Calculated properties

CrNi2Ag in P4/mmm, at 2.5 GPa by HSE06 → computed energy gap 0.00 eV
rhombohedral LaGaO3 in R-3c, +2.4% uniaxial strain along [1-100] by r²SCAN → softest optical mode frequency at q = 0 (negative if unstable) 31.23 cm-1, average electronic part of the relative permittivity 4.662, long-wavelength refractive index n_∞ averaged over polarisation directions 2.159
B2 ScPt by LDA → average DOS within approximately ±0.2 eV of the Fermi level 0.636 states/eV per atom, mean Fermi velocity ⟨v_F⟩ 6.924 10⁵ m/s
PdTeO₄ in C2/c by PBEsol (remark: without LO-TO splitting) → maximum zone-center phonon frequency (no LO-TO splitting) 668 cm-1
RuAgZn₂ in Fm3̄m by r²SCAN+SOC → average DOS within approximately ±0.2 eV of the Fermi level 0.333 states/eV per atom, mean Fermi velocity ⟨v_F⟩ 5.692 10⁵ m/s
MgScCo₄ in F4̄3m by PET-OMat-S (machine-learned potential) → bulk modulus B_0 120 GPa
CaAg₂Zn₂ in I4/mmm by SG4 → formation energy -0.16 eV/atom
ZrPbO₄ in I4̄m2 by LDA → atomic volume 14.9 Å^3/atom
Rb₄SiCN₄ in C2/m, in the K₄SiCN₄ lattice by r²SCAN → softest optical mode frequency at q = 0 (negative if unstable) 32.36 cm-1, average electronic part of the relative permittivity 3.118, long-wavelength refractive index n_∞ averaged over polarisation directions 1.766
Rb2PdCl2FBr in Amm2 by PBEsol → atomic volume 29.1 Å^3/atom
Ba2MgSeO6 in Fm-3m by PBEsol → Poisson's ratio ν_H in the Hill approximation 0.242, longitudinal wave velocity of the polycrystalline aggregate 6.135 km/s, isotropic aggregate V_S 3.580 km/s, Θ_D (elastic) 509.8 K
RbAgH2I4 in I222 by MACE-MPA-0 (machine-learned potential) (remark: without LO-TO splitting) → maximum zone-center phonon frequency (no LO-TO splitting) 931 cm-1
CsLuTeSe in R3m by LDA → average electronic part of the relative permittivity 6.626, long-wavelength refractive index n_∞ averaged over polarisation directions 2.574, n_e − n_o -0.287
InGa₃P₃As in R3m, biaxial ε_∥ = -0.5%, (0001) plane by MS0 → avg. in-plane stress (+ = tension) -0.894 GPa
BeZnTeSe in Pmc21 by PET-MAD-S 1.6 (machine-learned potential) → bulk modulus B_0 57 GPa
Sn₂GeSi in Pmm2 by PET-OMat-S (machine-learned potential) → bulk modulus B_0 48 GPa
Ag₂ZnSiTe₄ in I4̄ by MS0 → directional harmonic mean hole mass ⟨1/m_h*⟩⁻¹ 0.212 m₀
Ti₃CuAl₂ in P2/m by LDA → average DOS within approximately ±0.2 eV of the Fermi level 1.057 states/eV per atom
V₂Se₃ in R3̄c by PBEsol (remark: not the ground state; doubtful) → atomic volume 17.6 Å^3/atom
In₃GaP₃As in Pm, at a pressure of 6 GPa by PET-MAD-S 1.6 (machine-learned potential) (remark: without LO-TO splitting) → maximum zone-center phonon frequency (no LO-TO splitting) 380 cm-1
Li3PTe4 in I-42m by HISS → atomic volume 29.4 Å^3/atom
NOIF₄ in I4cm, at a pressure of 3 GPa by DD-r²SCANH → computed energy gap 3.33 eV
CaAuZn₂Sn in Fmm2 by PET-OMAD-S (machine-learned potential) → atomic volume 20.8 Å^3/atom
K₂TlIn₃Br₆ in C2 by PET-OMat-S (machine-learned potential) → isotropic aggregate V_S 1.246 km/s, Θ_D (elastic) 123.7 K
ruthenium (Ru) in R3̄m by PBEsol → basal-plane ρλ 4.619 10⁻¹⁶ Ω m², ρ × λ parallel to the c axis 8.935 10⁻¹⁶ Ω m²
lutetium nickel borocarbide (LuNi₂B₂C) in I4/mmm, +1.5% strain along [001], no Poisson relaxation by PBEsol → average DOS within approximately ±0.2 eV of the Fermi level 0.513 states/eV per atom, isotropically averaged Drude plasma energy 4.661 eV, ħω_p,ab 4.682 eV, intraband plasma energy for polarisation parallel to the c axis 4.620 eV, direction-averaged ρλ 9.627 10⁻¹⁶ Ω m², basal-plane ρλ 9.721 10⁻¹⁶ Ω m²; vs experimental value: unstrained LuNi2B2C (I4/mmm): plasma energy = 4 eV (single crystal), plasma energy = 3.3 eV (in the basal plane, infrared reflectance)
RhAlF6 in R-3 by r²SCAN → softest optical mode frequency at q = 0 (negative if unstable) 170.8 cm-1
KSr₂O₆I in R3̄ by SevenNet-l3i5+D3(BJ) (machine-learned potential) → formation energy -1.91 eV/atom
NbMo₄Si in Amm2 by r²SCAN → formation energy -0.10 eV/atom
LuScTe in P4/nmm by LDA → average DOS within approximately ±0.2 eV of the Fermi level 0.830 states/eV per atom
BaSrLaTaO₆ in R3 by r²SCAN (remark: doubtful) → directional harmonic mean hole mass ⟨1/m_h*⟩⁻¹ 2.106 m₀
L12 FePd3 in Pm-3m by EAM (force field) → highest zone-center phonon frequency of the computed cell 238.8 cm-1